Calculated properties

When rhombohedral KHF₂ (R3̄m, no. 166) is calculated with r2SCAN (remark: doubtful: two programs disagree under PBEsol; without LO-TO splitting), the highest phonon wavenumber at q = 0 (without LO–TO splitting) is 1352 cm-1. In the lab, KHF2 (I4/mcm) shows a highest zone-centre phonon of 1450 cm⁻¹ (infrared absorption between 90 and 293 K).
We ran PET-OMAD-S (machine-learned potential) on trigonal HgZn₂Te₃ (P3m1, no. 156) and found that its Hill-averaged shear modulus G_H is 17.51 GPa, its Young's modulus (Voigt–Reuss–Hill average) is 46.59 GPa, its elastic modulus C11 is 71.71 GPa, its elastic modulus C12 is 32.39 GPa, its elastic modulus C13 is 30.30 GPa and its elastic modulus C33 is 83.06 GPa.
We ran r2SCAN+rVV10 on tetragonal Hf₃Te₂ (I4/mmm, no. 139) and found that its cell volume per atom is 24.8 Å³ per atom.
We ran vdW-DF2 on tetragonal ScCu₂O₄ (I4₁/a, no. 88) (remark: doubtful: it includes the strain energy of another functional's geometry) and found that its E_f is -1.76 eV atom⁻¹.